In the lab, Ni3Sn (Fm-3m) shows a volume of 13.37 Å³/atom (diffraction).
Q: What does PBEsol give for Ni3Sn (Fm-3m)?
A: The volume is 12.5 Å³/atom.

Q: What does PBEsol give for Sr2CuO2ClBr (I4mm)?
A: The density of states within about 0.2 eV of the Fermi level is 0.125 states/eV per atom.

Task: estimate the r2SCAN+rVV10 result for trigonal W2CrSe4Te2 (P3m1) (P = 6 GPa).
Answer: volume 20.3 Å³/atom

Q: What does LDA give for trigonal NiAg2CuIn2 (P3m1) (-3% biaxial strain parallel to (0001))?
A: The density of states within about 0.2 eV of the Fermi level is 0.298 states/eV per atom.

Task: estimate the HLE17 result for 1T-hafnium(IV) selenide (P-3m1) (uniaxial strain ∥ [1-100]: +3%).
Answer: hole mass (harmonic mean over directions) 0.317 m_e

Task: estimate the r2SCAN result for hexagonal CdZn5 (P-62m).
Answer: volume 15.5 Å³/atom

Q: What does r2SCAN give for MnFeCo3Ni2Pd (C2/c)?
A: The formation energy is -0.07 eV/atom.

In experiments on B (amorphous), the smallest direct gap is 2.08 eV (298 K, onset of direct absorption, tentative assignment, 0.37 um film, optical absorption). In experiments on unstrained B (β-rhombohedral, R-3m), the hole mass is 1.8 m_e.
Q: What does HSE03 give for alpha-elemental boron (uniaxial strain ∥ [11-20]: -0.8%)?
A: The calculated smallest direct gap is 2.183 eV and the hole mass (harmonic mean over directions) is 0.268 m_e.

Q: What does HSE06+BSE give for tetragonal CsNaBr2 (P4/nmm) (+0.75% biaxial strain parallel to (001))?
A: The refractive index at 589 nm with excitons is 1.827.

Task: estimate the LDA result for Ca2TiSe4 (Cmmm).
Answer: calculated band gap 0.30 eV

Q: What does HSE06 give for tetragonal Mg4LaAl3 (P4/mmm)?
A: The bulk modulus is 49 GPa.

Q: What does OFR2 give for orthorhombic TaNi3 (Pmmn) ((001) in-plane biaxial strain of -1.5%, no out-of-plane cell relaxation)?
A: The density of states within about 0.2 eV of the Fermi level is 0.595 states/eV per atom.